Benchmark for NaO3 (Imm2)

Volume
- calculated, PBE: 14.26 Å³/atom
- calculated, r²SCAN: 12.94 Å³/atom
- calculated, r²SCAN+rVV10: 12.67 Å³/atom
- calculated, PBEsol: 12.74 Å³/atom
- calculated, r²SCAN+U: 12.94 Å³/atom
- calculated, HSE06: 12.8 Å³/atom
- expt.: 13.33 Å³/atom (diffraction)